Simulation summary

| compound | space group | case | functional | volume [Å³ per atom] | experiment |
|---|---|---|---|---|---|
| Sr2ScBiO6 | R-3 | - | r2SCAN+D3(BJ)-ATM | 13.7 | - |
| monoclinic Ga$_2$Al$_3$Sb$_2$As$_3$ | Cm, no. 8 | biaxially strained by -0.5% in the (001) plane | PET-OMAD-S (machine-learned potential) | 24.9 | - |
| FeSi2 | Fm-3m | +2.4% biaxial strain in the (001) plane | GGA-PBEsol | 12.9 | unstrained FeSi2 (P4/mmm): volume = 12.47 Å³/atom (diffraction) |
| zinc-blende CdTe | F-43m | -2% biaxial strain in the (111) plane | CHGNet 0.3.0+D3(BJ) (machine-learned potential) | 34.5 | unstrained CdTe (F-43m): volume = 34.01 Å³/atom (diffraction) |